PET-OMAD-S (machine-learned potential) predicts that polar orthorhombic HfO2 (Pca2_1) (+2% uniaxial strain along [100]) has an average volume per atom of 11.0 Å³ per atom. Measurements on unstrained HfO2 (P21/c) find a volume of 11.53 Å³/atom (diffraction). optB86b-vdW gives TiTaNb2N4 (P4/mmm) (at 6 GPa) an average volume per atom of 10.4 Å³ per atom. LDA predicts that hexagonal HfSiC2 (P6_3mc) has an average volume per atom of 12.7 Å³ per atom. PET-OMAD-S+D3(BJ) (machine-learned potential) predicts that ZrI4 (P2/c) has an average volume per atom of 35.3 Å³ per atom.